* strontium carbonate (C2/m): HSE06 calculated E_gap 6.1 eV
* titanium(II) oxide (P-62m), under biaxial strain of -2.4% in the (10-10) plane: AM05+U V/N 10 Å³ per atom [measured: unstrained TiO (Fm-3m): volume 9.89 Å³/atom (diffraction)]
* MgHg2Be2ZnS6 (Cm): GGA-PBEsol bulk modulus 72 GPa
* HfNiGe (Pnma), on the lattice of TiNiGe: r²SCAN DOS within ~0.4 eV of EF 0.314 states/eV per atom